First-principles data

tungsten carbide in P6_3/mmc was studied in DFT-PBEsol, where its V/N equals 10.3 Å³ per atom. In experiments on WC (P-6m2), the volume is 10.38 Å³/atom (diffraction).
Na2TaVS4 in P-62m was studied in DFT-HSE06, where its V/N equals 16.8 Å³ per atom.
Within DFT-PBEsol, AgAu5In4Sb4 in P-1 (at 3 GPa) is found to have a V/N of 22.6 Å³ per atom.
IrRhZnGa in F-43m was studied in SCAN+rVV10, where its V/N equals 13.1 Å³ per atom.
Within DFT-PBEsol, chalcopyrite copper gallium diselenide is found to have a V/N of 21.7 Å³ per atom. In experiments on it, the volume is 21.76 Å³/atom (293 K, diffraction).
Y2AlSi in Amm2 was studied in WC, where its V/N equals 22.8 Å³ per atom.
Within DFT-r2SCAN, YLu2Sc3Pd6 in Immm (-0.5% uniaxial strain along [001]) is found to have a V/N of 19.2 Å³ per atom.
ordered Mg0.875Cd0.125 in P-6m2 was studied in MACE-MPA-0 (machine-learned potential), where its V/N equals 22.4 Å³ per atom.